DFT results

intermetallic Ag₃Sn (P6₃/mmc) by optB88-vdW -> volume per atom 19.6 A^3/atom; vs lab value: Ag3Sn (Pmmn): volume = 18.49 Å³/atom (diffraction)
intermetallic Fe₅Co₃PtNi (P4mm), ε_[110] = -1.5%, uniaxial by MS2 (remark: doubtful: it relaxed to a cell whose proportions differ from the given one's by over 8%) -> volume per atom 11.6 A^3/atom
intermetallic Ti₃MoAl₂ (Cmmm) by r2SCAN+SOC -> volume per atom 16.0 A^3/atom
ordered Mg₀.₂Zn₀.₈S₀.₂Te₀.₈ (I4̄m2) by HSE06 -> volume per atom 27.8 A^3/atom
Cs2ZrClBr5 (I4mm) by PET-OMat-S (machine-learned potential) -> volume per atom 38.9 A^3/atom
intermetallic CoPd₅ (P6̄m2), -0.8% (0001) biaxial strain by SevenNet-0 (machine-learned potential) -> volume per atom 14.7 A^3/atom
PtPd₂Y₃Li₃Si₃ (Cm), Cm ordering by SOGGA11 -> volume per atom 16.9 A^3/atom
Fe2Pt5Zn (I4/mmm), spins alternating (100) planes by r2SCAN -> volume per atom 14.4 A^3/atom
intermetallic CoPtFe₆ (P6̄m2) by MACE-MPA-0 (machine-learned potential) (remark: not the ground state) -> volume per atom 12.6 A^3/atom
U₂N₂Se (P3̄m1) by r2SCAN-L -> volume per atom 18.1 A^3/atom
scandium niobium nitride ScNbN₂ (P3̄m1) by r2SCAN -> volume per atom 11.0 A^3/atom
ordered ScBiTe₀.₅Se₀.₅ (P4mm), +1% (100) biaxial strain by HSE06 -> volume per atom 26.2 A^3/atom
LiMgPdSn-type GaCoFeMn, +0.75% (001) biaxial strain by MACE-MPA-0 (machine-learned potential) -> volume per atom 11.9 A^3/atom
lanthanum lutetium phosphide LaLuP₂ (R3̄m) by MACE-MPA-0 (machine-learned potential) -> volume per atom 24.1 A^3/atom
molybdenum indium carbide Mo₃InC₂ (P6₃/mmc) by r2SCAN -> volume per atom 13.2 A^3/atom
copper germanide Cu₂Ge (P6̄2m) by LDA -> volume per atom 13.3 A^3/atom
L10 PtCo (P4/mmm), ε_[001] = -0.5%, uniaxial by PET-OMat-S (machine-learned potential) -> volume per atom 13.4 A^3/atom; vs lab value: unstrained PtCo (P4/mmm): volume = 13.34 Å³/atom (diffraction)
Ca₃SeO₆ (R3̄) by PBEsol -> volume per atom 12.2 A^3/atom
hafnium nickel silicide HfNiSi₃ (P2/m), +1.6% (100) biaxial strain by HSE06 -> volume per atom 15.0 A^3/atom
Mo5Pt4Mn (P4/mmm) by HSE06 -> volume per atom 14.5 A^3/atom
aluminum bismuth selenide AlBiSe (Pnma) by LAK -> volume per atom 30.9 A^3/atom
InGaS3 (P61) by r2SCAN -> volume per atom 23.9 A^3/atom
BaB₂O₃F₂ (P31m) by r2SCAN+rVV10 -> volume per atom 10.7 A^3/atom
zinc blende Si₀.₅Sn₀.₅ by r2SCAN -> volume per atom 27.2 A^3/atom
Fe3As (Pm-3m) by MACE-MPA-0 (machine-learned potential) -> volume per atom 12.1 A^3/atom
bismuth scandium chloride BiScCl₆ (R3̄) by r2SCAN -> volume per atom 26.7 A^3/atom
antifluorite Rb2O (Fm-3m) by AM05 -> volume per atom 25.9 A^3/atom; vs lab value: volume = 25.52 Å³/atom (diffraction)
hafnium tin selenide Hf₂SnSe₆ (P3̄1m) by r2SCAN+rVV10 -> volume per atom 25.9 A^3/atom
lead strontium titanium oxide PbSrTi₂O₆ (P4/mmm), under 6 GPa by r2SCAN -> volume per atom 11.8 A^3/atom
cubic SrVO3 (Pm-3m) by SevenNet-l3i5 (machine-learned potential) -> volume per atom 11.9 A^3/atom; vs lab value: volume = 11.32 Å³/atom (diffraction)
HfAlGe (Cmcm) by PET-OMat-S (machine-learned potential) -> volume per atom 18.1 A^3/atom
ordered In₀.₄Al₀.₆As₀.₈Sb₀.₂ (I4̄m2) by HSE06 -> volume per atom 26.2 A^3/atom